DFT results

SrPt2P2 (space group I4/mmm) was studied in DFT-HSE06 (remark: without LO-TO splitting), where its top optical phonon equals 322 cm⁻¹.
Within PET-OMat-S (machine-learned potential), LaInWO6 (space group P312) (remark: without LO-TO splitting) is found to have a top optical phonon of 745 cm⁻¹.
K2CrCl2Br2 (space group I4/mmm) was studied in PET-OMat-S (machine-learned potential) (remark: without LO-TO splitting), where its top optical phonon equals 237 cm⁻¹.
Within EAM (force field), Fe5CoNi6 (space group Cmmm) (remark: without LO-TO splitting) is found to have a top optical phonon of 303 cm⁻¹.
Ti3Ag3Pd2 (space group R-3m) was studied in SevenNet-l3i5 (machine-learned potential) (remark: without LO-TO splitting), where its top optical phonon equals 211 cm⁻¹.
Within PET-OMat-S (machine-learned potential), Al4SiGeS10 (space group P1) (remark: without LO-TO splitting) is found to have a top optical phonon of 574 cm⁻¹.
LaCdPS (space group R-3m) was studied in PET-MAD-S 1.6 (machine-learned potential) (remark: without LO-TO splitting), where its top optical phonon equals 263 cm⁻¹.
Within CHGNet 0.3.0 (machine-learned potential), GeSi5 (space group P-3m1) (under uniaxial strain of -2% in the [0001] direction) (remark: without LO-TO splitting) is found to have a top optical phonon of 405 cm⁻¹.
TiPt2Al (space group P4/mmm) (-2% (001) biaxial strain) was studied in DFT-PBEsol (remark: without LO-TO splitting), where its top optical phonon equals 359 cm⁻¹.
ScTiNi (space group Pnma) was studied in DFT-HSE06 (remark: without LO-TO splitting), where its top optical phonon equals 291 cm⁻¹.
Within DFT-PBEsol, Ti2MnF9 (space group P-3m1) (remark: without LO-TO splitting) is found to have a top optical phonon of 655 cm⁻¹.
Within DFT-PBEsol, Na2SrCdSb2 (space group P-4m2) (remark: without LO-TO splitting) is found to have a top optical phonon of 171 cm⁻¹.
Within DFT-HSE06, Ta2CrMn (space group Fm-3m) (remark: without LO-TO splitting) is found to have a top optical phonon of 284 cm⁻¹.
Within DFT-PBEsol, ordered Cd0.2Hg0.4Zn0.4Se (space group R3m) (remark: without LO-TO splitting) is found to have a top optical phonon of 222 cm⁻¹.
Within DFT-PBEsol, CoNi2Li (space group P4/mmm) (remark: without LO-TO splitting) is found to have a top optical phonon of 412 cm⁻¹.
Within SevenNet-0+D3(BJ) (machine-learned potential), YSeCl (space group Pmmn) (remark: without LO-TO splitting) is found to have a top optical phonon of 234 cm⁻¹.
Within SevenNet-0 (machine-learned potential), V2Pd3Pt3 (space group Pmmm) (remark: without LO-TO splitting) is found to have a top optical phonon of 182 cm⁻¹.
Within PET-OMat-S (machine-learned potential), PbHgSn2SeS3 (space group Cm) (remark: without LO-TO splitting) is found to have a top optical phonon of 218 cm⁻¹.
PbGe3O8 (space group C2/m) was studied in DFT-PBEsol (remark: without LO-TO splitting), where its top optical phonon equals 760 cm⁻¹.
BaCu4Sb2 (space group R-3m) was studied in PET-MAD-S 1.6 (machine-learned potential) (remark: without LO-TO splitting), where its top optical phonon equals 182 cm⁻¹.
Within PET-OMAD-S+D3(BJ) (machine-learned potential), AlPSnS (space group P3m1) (remark: without LO-TO splitting) is found to have a top optical phonon of 406 cm⁻¹.
SrIr4P3 (space group P4/mmm) was studied in PET-OMat-S (machine-learned potential) (remark: without LO-TO splitting), where its top optical phonon equals 400 cm⁻¹.
MgHg5Se6 (space group R3) was studied in MACE-MPA-0 (machine-learned potential) (remark: without LO-TO splitting), where its top optical phonon equals 240 cm⁻¹.
Within rVV10, CS2 (space group P4_2/mnm) (+0.75% (001) biaxial strain) (remark: without LO-TO splitting) is found to have a top optical phonon of 1479 cm⁻¹. In the lab, unstrained CS2 (Cmce) shows a highest zone-centre phonon of 1530 cm⁻¹ (ATR infrared).
Li8TiSnO8 (space group Amm2) was studied in MACE-MPA-0 (machine-learned potential) (remark: without LO-TO splitting), where its top optical phonon equals 702 cm⁻¹.
Within DFT-PBEsol, Co2RuPd (space group P21/m) (remark: without LO-TO splitting) is found to have a top optical phonon of 263 cm⁻¹.
WPdNi6 (space group P4/mmm) was studied in EAM (force field) (remark: without LO-TO splitting), where its top optical phonon equals 295 cm⁻¹.
Within DFT (LDA), FeCu2Ga (space group P4/mmm) (remark: without LO-TO splitting) is found to have a top optical phonon of 284 cm⁻¹.
Au3Cu4In2 (space group C2/m) was studied in SevenNet-l3i5 (machine-learned potential) (remark: without LO-TO splitting), where its top optical phonon equals 163 cm⁻¹.
Within PET-MAD-S 1.6 (machine-learned potential), Hg3Mg5S7Se (space group P3m1) (remark: without LO-TO splitting) is found to have a top optical phonon of 390 cm⁻¹.
Na2LiNiH6 (space group Fm-3m) was studied in DFT-PBEsol (remark: without LO-TO splitting), where its top optical phonon equals 1708 cm⁻¹.
Within PET-OMat-S (machine-learned potential), Ag2VCl5Br (space group I4mm) (remark: without LO-TO splitting) is found to have a top optical phonon of 384 cm⁻¹.